Computed values

## FeNi (No. 166), +1.5% biaxial strain in (0001), no Poisson relaxation
PBEsol results
average distance from each atom to its closest neighbor: 2.504 Å
minimum first-shell distance around Ni: 2.504 Å
longest Ni bond length in the first coordination shell: 2.515 Å

## ordered In$_{0.75}$Ga$_{0.25}$S, isolated sheet
PBEsol results
remark: doubtful
E$_{vac}$ − E$_{VBM}$: 6.43 eV

## ordered Ga$_{0.5}$Al$_{0.5}$N (No. 156)
GW (G₀W₀@PBE) results
calculated bandgap energy: 4.14 eV

## CuCo$_{2}$S$_{4}$ (copper cobalt sulfide) (No. 227)
PBEsol results
average volume per atom: 14.5 Å³/atom
experiment: volume = 15.14 Å³/atom (diffraction)

## ordered HfSe$_{1.5}$S$_{1.5}$, isolated sheet
r2SCANh results
remark: doubtful
electron affinity (EA): 5.27 eV

## TlKCl$_{2}$ (No. 164)
PET-MAD-S 1.6 (machine-learned potential) results
remark: without LO-TO splitting
highest phonon wavenumber at q = 0 (without LO–TO splitting): 151 cm^-1

## VTa$_{4}$CN$_{4}$ (No. 8)
PBE results
average volume per atom: 10.6 Å³/atom

## In4Al2P5Sb (Pm)
PBEsol results
average volume per atom: 24.9 Å³/atom

## ordered Hf$_{0.5}$Zr$_{0.5}$Se$_{2}$, isolated sheet, +3% in-plane biaxial strain
PBE results
electron affinity (EA): 4.99 eV

## Ga$_{2}$InSb$_{3}$ (No. 21)
PBE+rVV10L results
remark: doubtful: it includes the strain energy of another functional's geometry
E$_{f}$: -0.09 eV per atom

## cubic perovskite lead metastannate
PBEsol results
crystallographic density D$_{x}$: 9.232 g/cm3
average distance from each atom to its closest neighbor: 2.202 Å
lattice constant a: 4.067 Å
average distance from the Sn site to its 6 nearest neighbors: 2.033 Å
experiment: PbSnO3 (phase not stated): density = 8.1 g/cm³

## Al6P5N (P31m)
PBEsol results
min. optical phonon freq. at Γ (imag. as negative): 108.9 cm^-1
mean electronic dielectric constant ε$_{∞}$: 8.473
isotropically averaged refractive index n(λ → ∞): 2.911